Simulation summary

| crystal | symmetry | system | observed | method | result |
|---|---|---|---|---|---|
| Ag2CaGeCl6 | R3, No. 146 | - | - | HSE06 | computed smallest direct gap 4.647 eV; hole mass (harmonic mean over directions) 2.428 m_e |
| BN | P-6m2, No. 187 | -3% [1-100] uniaxial strain | BN (hexagonal (h-BN), P63/mmc): smallest direct gap = 6.4 eV (film, 300 K, photocurrent spectroscopy) | rVV10 | computed smallest direct gap 4.465 eV |
| In3AlN3P | Cm, No. 8 | - | - | r2SCAN | computed smallest direct gap 0.571 eV |
| Pb2Sn2HgTe5 | Cm, No. 8 | - | - | r2SCAN | computed smallest direct gap 0.537 eV |
| SrZrBi2O8 | C2/m | - | - | HSE06 | computed smallest direct gap 1.695 eV; hole mass (harmonic mean over directions) 2.542 m_e; shear modulus (Hill average) 66.82 GPa; Young's modulus (Hill average) 174.2 GPa; Poisson's ratio (Hill average) 0.303; longitudinal speed of sound in a polycrystal 5.804 km/s |
| KLiSe6At2 | R3, No. 146 | - | - | AK13 | computed smallest direct gap 1.286 eV |
| Ga2Sb2TeS3Se2 | P1, No. 1 | - | - | HISS | computed smallest direct gap 2.409 eV |
| CaMg5P4 | P-3m1 | - | - | PBEsol | computed smallest direct gap 1.943 eV |
| BeCd3S2Se2 | R3m, No. 160 | with the lattice vectors of BeZn3S2Se2 | - | r2SCAN+rVV10 | computed smallest direct gap 1.907 eV |
| Mg2Cd4TeSSe4 | C2/m | -1.5% biaxial strain in the (001) plane | - | HSE06 | computed smallest direct gap 0.470 eV; energy relative to the unstrained cell 3.905 meV/atom; mean in-plane stress, positive in tension -1.880 GPa |
| CsNaSe | P4/nmm, No. 129 | with the lattice vectors of RbNaSe | - | B1WC | computed smallest direct gap 3.445 eV |
| KCaIrH6 | F-43m, No. 216 | - | - | DSH | computed smallest direct gap 6.371 eV |